First-principles data

According to rVV10, a 2D form of SnGeF<sub>4</sub> in P2<sub>1</sub>, No. 4 (layer count 2) has a cleavage energy E<sub>cl</sub> of 0.47 J m-2.
At the DFT (PBE) level, As substituting for Te (next to 4 Bi and 2 Sb) in BiSbTe3 in Immm (8.33% As) (remark: doubtful: differences from other cells or methods may come from unequal k-meshes, smearings or other settings) shows an electronic DOS in a window of about ±0.4 eV centered on the Fermi energy of 0.625 states/eV per atom.
According to SevenNet-l3i5 (machine-learned potential), the (100) surface of SnSiO4 in Pmn21 (5.9 Å film) has a surface energy σ of 0.57 J m-2.
At the PBE0@PBE level, the (100) facet of Ga<sub>3</sub>As<sub>2</sub>Sb in Imm2, No. 44 (6.2 Å thick film) shows a computed E<sub>g</sub>^dir of 1.902 eV.
According to DFT (PBE), N on the O site (site 2 of 4) in HfSi<sub>3</sub>O<sub>8</sub> in P2/m, No. 10 (N doping level: 6.25%) has a unit-cell edge length a of 4.385 Å, a b of 2.850 Å, a length of lattice vector c of 8.954 Å, an average nearest-neighbor distance at the 3-coordinate dopant site of 1.984 Å and a relative change in mean atomic volume of 0.588 %.
According to DFT (PBEsol), the (010) facet of Ge<sub>5</sub>SSe<sub>2</sub>Te<sub>2</sub> in Cm, No. 8 (6.0 Å thick film) (remark: doubtful: the cell's symmetry or starting geometry may have kept it from a lower structure) has a surface energy σ of 0.42 J m-2.
Measurements on YTaO4 (P2/c) find an optical gap of 5.1 eV (at an unstated temperature, from absorption and luminescence, on a powder). At the r2SCAN meta-GGA level, a neutral Y vacancy in M'-YTaO<sub>4</sub> in P2/c, No. 13 (cell size N<sub>atoms</sub> = 24) shows a computed largest energy gap near the Fermi level of 3.049 eV and a computed HOMO-LUMO gap of 0.365 eV.
According to DFT (PBE), Li substituting for Na in rock-salt NaF in Fm-3m (1 in 16) (remark: doubtful: it includes the strain energy of another functional's geometry) has a substitutional energy of -0.14 eV.
At the PET-OMat-S (machine-learned potential) level, a neutral Cd-on-Zn antisite in CdZnS<sub>2</sub> in P-4m2, No. 115 (32-atom cell, chemical potentials of the pure elements) shows a defect formation enthalpy ΔH<sub>f</sub> of 0.34 eV.
According to optB88-vdW, the (11-20) facet of Ge<sub>3</sub>C in P3m1, No. 156 (5.5 Å thick film) has a workfunction of 4.48 eV.
According to PBE+D3(BJ), a 2D form of HfTeS<sub>2</sub> in P2<sub>1</sub>/m, No. 11 (1L) has a workfunction of 4.58 eV.
Experiment gives FeSe (P4/nmm) a work function of 5.05 eV (on the (001) face, by laser photoemission, on a cleaved crystal). According to rev-vdW-DF2, a 2D form of FeSe in P4/nmm, No. 129 (layer count 4) (remark: doubtful) has a workfunction of 4.56 eV.
According to r2SCAN+rVV10, the (001) surface of Li2Pt3B in P4332 (6.8 Å film) has a workfunction of 4.59 eV.
At the PBE+D3 level, a neutral Ga-on-Sb antisite (site 1 of 6) in Ga<sub>2</sub>AlSb<sub>3</sub> in P3m1, No. 156 (cell size N<sub>atoms</sub> = 36) (remark: doubtful: the moment doesn't fit the electron count, so bands are partly filled on this k-mesh) shows a computed HOMO-LUMO gap of 0.000 eV.
As measured, AgI (F-43m) has a band gap of 2.8 eV (zincblende). At the GFN1-xTB (tight binding) level, AgI in F-43m shows a computed largest energy gap near the Fermi level of 2.671 eV and a computed HOMO-LUMO gap of 2.671 eV.
At the PET-MAD-S 1.6+D3(BJ) (machine-learned potential) level, a 2D form of SnGeS<sub>2</sub>Se<sub>2</sub> in Cm, No. 8 (layer count 2) shows a cleavage energy E<sub>cl</sub> of 0.34 J m-2.
According to PET-OMat-S (machine-learned potential), the (010) face of Ti3WCN in Imm2 (film 4.3 angstroms in thickness) has a surface energy σ of 1.81 J m-2.
At the DFT (PBEsol) level, a neutral Ti vacancy (site 2 of 2) in Ti4HgPbC2 in P-6m2 (32-atom cell) shows an electronic DOS in a window of about ±0.4 eV centered on the Fermi energy of 0.530 states/eV per atom.
According to DFT (PBEsol), the (110) surface of Ti2HgSn in Pmmm (4.8 Å film) has an avg. NN distance r<sub>NN</sub> of 2.706 Å, a z<sub>max</sub> − z<sub>min</sub> of the slab's atomic positions of 3.514 Å and a shortest interatomic distance of 2.541 Å.
At the LDA+SOC level, a 2D form of GeSb<sub>2</sub>Se<sub>2</sub>Te<sub>2</sub> in R3m, No. 160 (1L) (remark: doubtful) shows an electron affinity χ of 4.57 eV.
According to DFT (PBEsol), GaVC2 in P3m1 has a unit-cell edge length a of 3.371 Å and a length of lattice vector c of 9.367 Å.
According to DFT (PBEsol), the (110) facet of Nb<sub>2</sub>CrFe in P4/mmm, No. 123 (4.3 Å thick film) has an avg. NN distance r<sub>NN</sub> of 2.436 Å, a z<sub>max</sub> − z<sub>min</sub> of the slab's atomic positions of 2.231 Å and a shortest interatomic distance of 2.421 Å.
According to DFT (PBE), a neutral In-on-As antisite (next to 1 Ga and 3 In) in InGaPAs in P3m1, No. 156 (32-atom cell, chemical potentials of the pure elements) (remark: doubtful) has a defect formation enthalpy ΔH<sub>f</sub> of 1.77 eV.
At the SevenNet-l3i5 (machine-learned potential) level, Mn3FeRu2As3 in Amm2 shows a mean atomic volume of 14.2 Å³/atom.
According to r2SCAN meta-GGA, Li<sub>2</sub>NbBiO<sub>6</sub> in R-3, No. 148 has a softest optical mode frequency at q = 0 (negative if unstable) of 120.5 1/cm.
According to DFT (PBE), the (110) facet of CuAsN<sub>2</sub> in I-42d, No. 122 (6.4 Å thick film) has a workfunction of 5.05 eV.
At the TPSS level, a neutral Al vacancy (site 3 of 6) in Al<sub>8</sub>As<sub>7</sub>Bi in Pmm2, No. 25 (cell size N<sub>atoms</sub> = 32) (remark: doubtful) shows a total spin moment per cell of 0.208 Bohr magnetons and a largest local spin magnetic moment μ<sub>spin</sub> of 0.030 Bohr magnetons.
According to DFT (PBEsol), Hf<sub>2</sub>Ti<sub>4</sub>SiGeO<sub>16</sub> in I222, No. 23 has a mean atomic volume of 11.5 Å³/atom.
According to DFT-LDA, a sheet of BiSb3S3Te3 in Cm (1 layer) has a computed E<sub>g</sub>^dir of 1.075 eV.
At the rVV10 level, a neutral S vacancy (site 2 of 2) in NiPS<sub>3</sub> in C2/m, No. 12 (cell size N<sub>atoms</sub> = 30) shows a total spin moment per cell of 0.000 Bohr magnetons and a largest local spin magnetic moment μ<sub>spin</sub> of 1.165 Bohr magnetons.
At the DFT (PBEsol) level, a neutral N interstitial in PdGa<sub>5</sub> in I4/mcm, No. 140 (cell size N<sub>atoms</sub> = 24) (remark: doubtful) shows an electronic DOS in a window of about ±0.4 eV centered on the Fermi energy of 0.265 states/eV per atom.
At the DFT-LDA level, the (110) facet of tetragonal LaC<sub>2</sub> in I4/mmm, No. 139 (5.6 Å thick film) shows a workfunction of 2.57 eV.